Within DFT (r2SCAN), Sc5AsSe5 (C2/m) is found to have a density ρ of 4.78 g cm⁻³, a formation energy ΔE_cp relative to the most competing phases of -2 meV per atom, an E_coh of 5.13 eV atom⁻¹ and a DOS at E_F of 0.34 per eV per atom. La2Y2O (P4/mmm) was studied in DFT (r2SCAN), where its net magnetization equals 0.00 μ_B/atom. Within DFT (r2SCAN), alpha-diplatinum silicide is found to have a density ρ of 14.99 g cm⁻³, a formation energy ΔE_cp relative to the most competing phases of -73 meV per atom, an E_coh of 6.11 eV atom⁻¹ and a DOS at E_F of 0.23 per eV per atom. Experiment gives it a density of 16.268 g/cm³ (X-ray). Nb3Te4 (P6_3/m) was studied in DFT (LDA), where its average volume per atom equals 24.8 Å³/atom. In the lab, it shows a volume of 25.69 Å³/atom (diffraction). LiCa3Si2N5 (C2/c) was studied in r2SCAN, harmonic, where its frequency of the lowest-lying optic mode at the Brillouin-zone centre (r²SCAN, imaginary taken as negative) equals 8 1/cm, its highest zone-centre mode frequency from r²SCAN, neglecting LO–TO splitting equals 989 1/cm, its softest cell-doubling zone-boundary phonon in r2SCAN (imaginary frequencies given as negative) equals -25 1/cm, its r2SCAN most negative phonon frequency (0 if no imaginary modes) equals -25 1/cm and its highest frequency in the r²SCAN phonon dispersion equals 1003 1/cm. Within r2SCAN+D4, Pt5Ag7 (P-3m1) is found to have a bulk elastic modulus of 175 GPa. Within DFT (r2SCAN), Sc4S3 (Cmmm) is found to have a 300 K resistivity of 8-nm-wide square nanowires from r2SCAN, corrected for spin-orbit interaction where applicable of 58.0 uOhm cm, a τ_Drude (300 K, r2SCAN, SOC-corrected where applicable) of 12.0 fs, a phonon contribution to the electrical resistivity at 77 K (Ziman formula) of 5.82 uOhm cm, a r2SCAN plasma energy including any spin-orbit correction of 2.92 eV, a temperature coefficient of the phonon-limited resistivity at room temperature (r2SCAN, with any spin-orbit correction) of 0.382 % per K and a resistivity anisotropy ρ_max/ρ_min (r2SCAN, with any spin-orbit correction) of 1.82. A (111)-oriented surface of Sc3HfO (P4/mmm) was studied in r2SCAN+rVV10, where its γ_surf equals 1.55 J m-2. Within DFT (r2SCAN), the (110) surface of Ba5Ga6O14 (Cmc21) (remark: perhaps lowered by a distortion) is found to have a γ_surf of 0.77 J m-2. Within DFT (r2SCAN), SrMg2N2 (P-3m1) is found to have a bulk elastic modulus of 102 GPa. Within DFT (r2SCAN), LaMn2Si2 (I4/mmm) is found to have a density ρ of 5.47 g cm⁻³, a formation energy ΔE_cp relative to the most competing phases of -81 meV per atom, an E_coh of 4.58 eV atom⁻¹ and a DOS at E_F of 0.58 per eV per atom. Within r2SCAN, from the Fermi surface, TaS2 (P63/mmc) is found to have a mean plasma frequency of 2.11 eV. When it is measured, the plasma energy is 2.98 eV (single crystal, in the basal plane, in-plane reflectivity). Within Meep, on r2SCAN with the gap of HSE06, Y3VO6 (R-3) is found to have a wire-grid PER at 193 nm of 5.8 dB and a wire-grid transmittance T at λ = 193 nm of 69 %. Within DFT (r2SCAN), the (01-15) surface of Sc2Co3Cu (R-3m) is found to have a γ_surf of 2.00 J m-2. Within hybrid DFT (HSE06), ordered Bi2Te2.5S0.5 (Cm) is found to have a calculated minimum vertical gap between the valence and conduction bands of 0.71 eV. Within DFT (r2SCAN), PtGeTe (P2_13) is found to have a rigidity modulus of 74 GPa and a tensile modulus of 185 GPa.